First-principles data

formula  symmetry  system  theory  remark  highest spin magnetic moment among all atomic sites [μ_B]  experimental value
SrVAs2  P21/c  -  PBEsol  -  1.082  -
KRb3Ni2O4  Amm2  -1.2% biaxial strain in the (001) plane  WC  -  1.186  -
CuV2O6 (copper(II) metavanadate)  P-1  +1.5% (010) biaxial strain  PBE+rVV10L  -  0.559  unstrained CuV2O6 (triclinic, P-1): ordered moment 0.7 μB (for Cu, 0 K, powder neutron diffraction with NMR extrapolation)
Ba2CuMn2As4  Ibam  -  PBE  -  2.770  -
K2MnFeF8  P21/c  -  PBE+U  -  4.410  -
NaMn4SbO7  Cmc21  -  PBE+U  -  4.550  -
ordered Cs0.25Li0.75FeF3  Pm  -  PBE+U  -  3.780  -
HfTi2VO8  Pm  [100] axis strained uniaxially by +0.8%  LDA  -  0.936  -
MnTi2SnO6  R3  +2% (0001) biaxial strain  PBE  -  4.408  -
rhombohedral BiFeO3  R3c  -  LDA  -  3.352  ordered moment 4.11 μB (rhombohedrally distorted perovskite, single crystal, for Fe)
Y3MnO6  Cmc21  -  PBE+U  -  3.830  -
pyrolusite (manganese(IV) oxide)  -  +2.4% biaxial strain parallel to (001), zero out-of-plane strain  HSE06  doubtful: differences from other cells or methods may come from unequal k-meshes, smearings or other settings  2.559  unstrained MnO2 (rutile, P42/mnm): ordered moment 2.34 μB (for Mn, neutron scattering)